Task: estimate the SevenNet-l3i5 (machine-learned potential) result for FePtNi (Amm2) (remark: doubtful: it relaxed to a cell whose proportions differ from the given one's by over 8%).
Answer: bulk modulus 138 GPa

When C5H10N2O7P2 (P-1) is measured, a = 8.422, b = 8.604, c = 8.182 Å (298 K, powder X-ray diffraction, on the paper's own axes).
Q: What does HSE06+D3 give for C<sub>5</sub>H<sub>10</sub>N<sub>2</sub>O<sub>7</sub>P<sub>2</sub> (P-1)?
A: The lattice constant a is 8.154 Å, the lattice constant b is 8.338 Å, the lattice constant c is 8.495 Å, the density is 1.951 g/cm³, the mean distance to the nearest neighbour is 1.156 Å and the shortest distance from C to its first shell of neighbours is 1.075 Å.

In experiments on LaAlO3 (R-3c), the band gap is 5.6 eV (single crystal, optical measurement).
Q: What does revTPSS give for cubic LaAlO<sub>3</sub>?
A: The calculated band gap is 3.4 eV.

Task: estimate the PET-OMat-S (machine-learned potential) result for ZrRuMnAl (F-43m) (+0.8% [001] uniaxial strain).
Answer: energy relative to the unstrained cell 0.345 meV/atom and uniaxial stress, positive in tension 0.966 GPa

Task: estimate the LDA result for SiTe<sub>2</sub> (P6<sub>3</sub>/mmc).
Answer: formation energy 0.2 eV/atom

Task: estimate the HSE03 result for Co<sub>3</sub>Ni<sub>2</sub>Cu<sub>2</sub> (C2/m).
Answer: calculated band gap 0.0 eV

Task: estimate the PBEsol+D3(BJ) result for HgAl<sub>2</sub>Po<sub>4</sub> (I-4).
Answer: calculated smallest direct gap 0.386 eV

Q: What does r2SCAN give for In<sub>2</sub>GeS (Pmn2<sub>1</sub>) (1.5 GPa)?
A: The volume is 27 Å³/atom.

Task: estimate the r2SCAN result for KBiSTe (R3m) (R3m site ordering, fraction of unlike pairs = 50%).
Answer: volume 32 Å³/atom

Task: estimate the PET-OMat-S (machine-learned potential) result for L21 MnCo<sub>2</sub>Al.
Answer: bulk modulus 209 GPa

Q: What does PBEsol give for SrCd<sub>2</sub>H<sub>6</sub> (C2/m)?
A: The calculated smallest direct gap is 1.612 eV.

Task: estimate the OFR2 result for MoCuAl<sub>2</sub> (P4/mmm) ((100)-plane biaxial strain: +2.4%).
Answer: reflectance at 589 nm 42.93 %, refractive index at 589 nm 3.206, extinction coefficient at 589 nm 2.187, refractive index at 193 nm 2.076 and extinction coefficient at 193 nm 2.466

Q: What does SOGGA give for TaSi<sub>2</sub> (C2/m)?
A: The density of states within about 0.2 eV of the Fermi level is 0.503 states/eV per atom.

Task: estimate the SCAN result for MnNiSb<sub>2</sub> (P-3m1) (remark: not the ground state).
Answer: magnetic moment 1.0 μB/atom

Task: estimate the HSE06 result for CeAs<sub>5</sub> (P2<sub>1</sub>/m) (remark: doubtful: it includes the strain energy of another functional's geometry).
Answer: formation energy -0.6 eV/atom

Q: What does mBEEF give for RaAg2SiS4 (I222)?
A: The calculated smallest direct gap is 2.062 eV.

Q: What does r2SCAN give for Al<sub>6</sub>N<sub>5</sub>Sb (R3)?
A: The electron effective mass is 0.24 m_e.

Q: What does r2SCAN give for As<sub>4</sub>Te<sub>3</sub> (R-3m) ((0001)-plane biaxial strain: +1.6%)?
A: The volume is 27 Å³/atom.

Q: What does PBEsol give for PtPd<sub>3</sub>Ni<sub>4</sub> (I4/mmm) ((001) biaxial strain, ε<sub>∥</sub> = +3%, ε<sub>⊥</sub> = 0)?
A: The density of states within about 0.2 eV of the Fermi level is 1.643 states/eV per atom, the spin polarisation near the Fermi level is -72.27 %, the largest spin moment on one atom is 0.786 μB, the energy relative to the unstrained cell is 30.46 meV/atom and the mean in-plane stress, positive in tension is 11.92 GPa.

Task: estimate the PBEsol+DMFT result for CsMnSb (P4/nmm).
Answer: calculated band gap 0.5 eV

Task: estimate the EAM (force field) result for NiAu<sub>2</sub> (Cmmm) (ordered Cmmm structure) (remark: doubtful: it relaxed to a cell whose proportions differ from the given one's by over 8%).
Answer: volume 15 Å³/atom

Task: estimate the AM05 result for MgTi<sub>3</sub>Ni<sub>4</sub> (R-3m) (remark: doubtful: it includes the strain energy of another functional's geometry).
Answer: formation energy -0.3 eV/atom

Q: What does OFR2 give for TaTiN (P4/nmm)?
A: The formation energy is -0.9 eV/atom.

Q: What does PBEsol give for ZnIn3AsTe4 (P1) (P1 order with 50% unlike pairs)?
A: The volume is 32 Å³/atom.

Task: estimate the rev-vdW-DF2 result for CdI2-type SiS<sub>2</sub> (P-3m1) (8 GPa).
Answer: hole mass (harmonic mean over directions) 0.458 m_e

Task: estimate the r2SCAN result for Pt<sub>2</sub>Sn<sub>3</sub> (P2<sub>1</sub>/m) ((010)-plane biaxial strain: +1.5%).
Answer: longest distance from Pt to its first shell of neighbours 3.381 Å and strain normal to the (010) plane -2.356 %

Task: estimate the vdW-DF-cx result for ordered VS<sub>1.5</sub>Se<sub>0.5</sub> (P3m1) (in the unit cell of Cr<sub>2</sub>S<sub>3</sub>Se).
Answer: magnetic moment 0.2 μB/atom

Q: What does MACE-MPA-0 (machine-learned potential) give for B1 CdO (-1.5% [001] uniaxial strain)?
A: The energy relative to the unstrained cell is 1.158 meV/atom and the uniaxial stress, positive in tension is -1.866 GPa.

Task: estimate the r2SCAN result for Ru<sub>5</sub>Ni<sub>2</sub>Sn<sub>4</sub> (P3m1).
Answer: magnetic moment 0.3 μB/atom

Q: What does PBEsol give for FeRuPd<sub>2</sub> (P3m1)?
A: The density is 11.45 g/cm³, the mean distance to the nearest neighbour is 2.559 Å, the lattice constant a is 2.676 Å, the lattice constant c is 8.644 Å and the mean distance from the Ru site to its 12 nearest neighbours is 2.647 Å.

Q: What does r2SCAN give for ordered Cd<sub>0.25</sub>Hg<sub>0.75</sub>S<sub>0.5</sub>Te<sub>0.25</sub>Se<sub>0.25</sub> (Imm2) (Imm2 site ordering, fraction of unlike pairs = 100%)?
A: The energy relative to the Amm2 order is -9.698 meV/atom.

In experiments on SeO2 (P42/mbc), the formation enthalpy is -229 kJ/mol (298 K).
Task: estimate the RPA@r²SCAN result for SeO2 (P21).
Answer: formation energy -0.7 eV/atom